DFT results

| compound | symmetry | system | experimental value | theory | remark | maximum zone-center phonon frequency (no LO-TO splitting) [cm⁻¹] |
|---|---|---|---|---|---|---|
| V2NbMo2C5 | I4/mmm | - | - | PET-MAD-S 1.6 (machine-learned potential) | without LO-TO splitting | 654 |
| cubic CdF2 | - | - | highest zone-centre phonon = 315 cm⁻¹ (300 K, Raman scattering) | PBEsol | without LO-TO splitting | 303 |
| K3Ta2NbO9 | P4/mmm | +6.75% [100]/[001] shear strain | - | PBEsol | without LO-TO splitting | 824 |
| W2SO9 | P4/mmm | - | - | PET-MAD-S 1.6 (machine-learned potential) | without LO-TO splitting | 1019 |